First-principles data

Task: estimate the SCAN result for Pt (platinum).
Answer: volume 14.8 Å3/atom
Experimentally, it has a volume of 15.09 Å³/atom (diffraction).

Q: What does CHGNet 0.3.0 (machine-learned potential) give for Mn2FeNi (P2/m)?
A: The volume is 10.7 Å3/atom.

Task: estimate the DFT (PBE) result for Cs₂AuBr₄ (I4/mmm, No. 139).
Answer: volume 39.1 Å3/atom

Task: estimate the SevenNet-l3i5 (machine-learned potential) result for YInAl₆O₁₂ (P1, No. 1).
Answer: volume 11.1 Å3/atom

Q: What does r2SCAN meta-GGA give for WC-type MoN (P-6m2) (+1% uniaxial strain along [1-100])?
A: The volume is 10.2 Å3/atom.
As measured, unstrained MoN (P63mc) has a volume of 10.01 Å³/atom (diffraction).

Task: estimate the DFT (PBEsol) result for CdHgTe₂ (P3m1, No. 156) ([11-20] axis strained uniaxially by -1%).
Answer: volume 34.1 Å3/atom

Q: What does DFT (PBE) give for cubic strontium zirconate?
A: The volume is 14.6 Å3/atom.
In experiments on SrZrO3 (Pnma), the volume is 13.79 Å³/atom (diffraction).

Task: estimate the GFN1-xTB (tight binding) result for In5GaN6 (P3m1) (+0.5% uniaxial strain along [0001]).
Answer: volume 16.6 Å3/atom

Q: What does DFT (PBEsol) give for Ag₃AsSe₃ (R3c, No. 161) ((0001) in-plane biaxial strain of +1%)?
A: The volume is 22.4 Å3/atom.
In the lab, unstrained Ag3AsSe3 (R3c) shows a volume of 23.06 Å³/atom (diffraction).

Task: estimate the rigid-ion Morse (force field) result for cuprite (cuprous oxide) ((001) in-plane biaxial strain of +4.5%).
Answer: volume 12.7 Å3/atom
Experiment gives unstrained Cu2O (Pn-3m) a volume of 12.96 Å³/atom (diffraction).

Task: estimate the PBE+SOC result for Pb3SiS (P3m1) (at 2 GPa).
Answer: volume 28.0 Å3/atom

Q: What does DFT (PBEsol) give for Pd₂CuSn (P3m1, No. 156) (under 8 GPa)?
A: The volume is 15.2 Å3/atom.

Task: estimate the DFT-LDA result for Al3GaO6 (R3).
Answer: volume 8.7 Å3/atom

Task: estimate the PET-OMat-S+D3(BJ) (machine-learned potential) result for ScGa₂Al₂N₅ (P1, No. 1).
Answer: volume 9.4 Å3/atom

Task: estimate the DFT (PBEsol) result for Hf2Ta3NbC6 (Pm).
Answer: volume 11.3 Å3/atom

Task: estimate the SevenNet-l3i5 (machine-learned potential) result for Ge₂STe (P4/mmm, No. 123) (under 1.5 GPa).
Answer: volume 23.3 Å3/atom

Q: What does RPBE give for Li2O (Pn-3m)?
A: The volume is 13.1 Å3/atom.
When Li2O (Fm-3m) is measured, the volume is 8.18 Å³/atom (diffraction).

Task: estimate the DFT (PBEsol) result for YSc₃AlN₅ (Cm, No. 8).
Answer: volume 11.3 Å3/atom

Q: What does PET-MAD-S 1.6 (machine-learned potential) give for Ni₂AgSn (Fm-3m, No. 225) ([111] axis strained uniaxially by +3%)?
A: The volume is 14.7 Å3/atom.

Q: What does DFT (PBEsol) give for Bi₂MnFeO₆ (R3, No. 146) ((0001) in-plane biaxial strain of -1.5%)?
A: The volume is 11.6 Å3/atom.

Task: estimate the PET-OMat-S (machine-learned potential) result for In6PAs4Sb (P3m1) (+1.2% uniaxial strain along [0001]).
Answer: volume 30.4 Å3/atom

Q: What does DFT (PBE) give for HfGa₄ (Im-3m, No. 229)?
A: The volume is 24.7 Å3/atom.

Q: What does DFT (PBE) give for IrCo₄Al₇ (Pmmm, No. 47)?
A: The volume is 14.9 Å3/atom.

Task: estimate the vdW-DF-C09 result for In₄Te₂SeS (P3m1, No. 156) ((0001) in-plane biaxial strain of +0.75%).
Answer: volume 31.8 Å3/atom

Task: estimate the PET-OMat-S (machine-learned potential) result for ScBiTi2O6 (P4/mmm).
Answer: volume 11.9 Å3/atom

Task: estimate the rigid-ion Morse (force field) result for ZrO₂ (zirconia) (Pbcn, No. 60).
Answer: volume 12.6 Å3/atom
Measurements on ZrO2 (P21/c) find a volume of 11.73 Å³/atom (298 K, diffraction).

Q: What does DFT (PBEsol) give for CuPt-ordered InGaSb₂?
A: The volume is 31.6 Å3/atom.

Q: What does DFT-LDA give for Cu₂TlSe₂O₁₀ (C2/m, No. 12) ((001) in-plane biaxial strain of -1.5%) (remark: doubtful)?
A: The volume is 13.1 Å3/atom.

Q: What does DFT (PBEsol) give for HfWO5 (Pmn21) (at 6 GPa)?
A: The volume is 13.7 Å3/atom.

Q: What does DFT (PBE) give for InGaN₂ (P3m1, No. 156) (under 4 GPa)?
A: The volume is 13.5 Å3/atom.

Task: estimate the DFT (PBEsol) result for GaAs (gallium arsenide).
Answer: volume 22.7 Å3/atom
As measured, it has a volume of 22.59 Å³/atom (diffraction).

Task: estimate the DFT (PBE) result for β-lithium phosphate ((100) in-plane biaxial strain of -1.5%).
Answer: volume 9.7 Å3/atom
In experiments on unstrained Li3PO4 (Pmn21), the volume is 9.72 Å³/atom (diffraction).